First-principles data

formula & space group & theory & result & lab value \\
\hline
PbIn2Zr2S4 & P-3m1 & r²SCAN+rVV10 & formation energy -1.16 eV/atom & - \\
BaGa$_2$Se$_4$ & No. 97 & r²SCAN+rVV10 & net magnetic moment 0.00 μB/atom & - \\
brucite Mg(OH)$_2$ & No. 164 & HSE06+D3 & formation energy -1.85 eV/atom & formation enthalpy = -924.5 kJ/mol (brucite, 298 K, calorimetry) \\
Ba$_2$ZnTeO$_6$ & No. 225 & DFT (r2SCAN) & static dielectric constant 18.3 & - \\
ScHfTi$_2$N$_4$ & No. 160 & DFT (r2SCAN) & density 7.46 g/cm³; energy above competing phases 57 meV/atom; cohesive energy 6.83 eV/atom; states at Fermi level 0.36 per eV per atom & - \\
CaSi$_2$H$_4$I$_2$ & No. 12 & DFT (r2SCAN) & electronic permittivity by r2SCAN 3.94 & - \\
Sr$_8$Al$_{12}$O$_{21}$Te$_2$ & No. 8 & r²SCAN with independent particles and HSE06's gap & electronic permittivity by independent particles 3.28; Abbe number 15.8; spread of the onset of absorption between polarisations 0.32 eV; absorption coefficient at 589 nm 0.00 per μm & - \\
Sr3UO6 & P21/c & DFT (r2SCAN) & density 6.13 g/cm³; energy above competing phases 6 meV/atom; cohesive energy 6.14 eV/atom & - \\
BiNbO$_4$ & No. 15 & DFT (r2SCAN) & shear modulus 50 GPa; Young's modulus 134 GPa & - \\
Na5Br4Cl & R-3m & DFT (r2SCAN) & net magnetic moment 0.00 μB/atom & - \\
Zr3CON & Imm2 & DFT (r2SCAN) & formation energy -1.94 eV/atom & - \\
HfPtSn & F-43m & DFT (r2SCAN) & volume 21.3 Å³/atom & volume = 20.94 Å³/atom (diffraction) \\
SrPtSb & P-6m2 & DFT (PBEsol) & phonon-limited resistivity at 300 K along the best direction 20.37 μΩ cm; ratio of the highest to the lowest resistivity by direction 5.03; resistivity at 300 K of a square wire 8 nm wide 30.7 μΩ cm & - \\
Tl$_4$SnS$_4$ & No. 14 & r²SCAN+rVV10 & formation energy -0.50 eV/atom & - \\
K$_2$(ClF$_4$)(HF$_2$) & No. 12 & hybrid DFT (HSE06) & volume 17.5 Å³/atom & - \\
Hg$_2$GeSe$_4$ & No. 82 & HSE06 with spin-orbit coupling & excess of the least direct gap over the band gap by HSE06 with spin-orbit coupling 0.00 eV; narrowing of HSE06's band gap by spin-orbit coupling 0.14 eV & - \\
MgPdAg & No. 65 & DFT (r2SCAN) & formation energy -0.42 eV/atom & - \\
Rb2PtCl4 & P4/mmm & r²SCAN+rVV10 with independent particles and HSE06's gap, where absorption reaches 1 per μm & photon energy at which absorption reaches 1 per μm 5.35 eV & - \\
SrTlAs & No. 62 & r²SCAN+rVV10 & density 6.90 g/cm³; cohesive energy 3.26 eV/atom & - \\
ThGa$_3$ & No. 221 & DFT (r2SCAN) & formation energy -0.47 eV/atom & - \\
NaSCN & No. 160 & DFT (r2SCAN) & formation energy -0.39 eV/atom & NaSCN (Pnma): formation enthalpy = -174.5 kJ/mol, or -0.4521 eV/atom (298.15 K) \\
Rb$_2$HfBr$_6$ & No. 164 & r²SCAN+rVV10, averaged at 300 K & mean hole mass 2.02 mₑ & - \\
Lu$_2$OSI$_2$ & No. 11 & r²SCAN+D4 & static dielectric constant 9.0 & - \\
CaIn$_6$Sn$_2$ & No. 69 & DFT (r2SCAN) & formation energy -0.14 eV/atom & - \\
Cs$_2$Sn$_2$O$_3$ & No. 4 & hybrid DFT (HSE06) & computed least direct gap 2.92 eV & - \\
TcIrB$_4$ & No. 25 & anisotropic Eliashberg theory in r²SCAN & superconducting temperature by anisotropic Eliashberg theory in r2SCAN 6.1 K & - \\
CaCu$_3$Co$_4$O$_{12}$ & No. 204 & r²SCAN+U & density 6.14 g/cm³; energy above competing phases 47 meV/atom; states at Fermi level 0.39 per eV per atom & - \\
LaPd$_2$Sb$_2$ & No. 129 & DFT (r2SCAN) & net magnetic moment 0.00 μB/atom & - \\
CuGaGe$_2$P$_4$ & No. 111 & DFT (r2SCAN) & net magnetic moment 0.00 μB/atom & - \\
PbHgO$_3$ & No. 167 & DFT (r2SCAN) & formation energy -0.71 eV/atom & - \\
NaNbMoO$_6$ & No. 146 & DFT (r2SCAN) & density 4.43 g/cm³; cohesive energy 5.78 eV/atom & - \\
CsCuS2 & Cmcm & r²SCANh & formation energy -0.70 eV/atom & - \\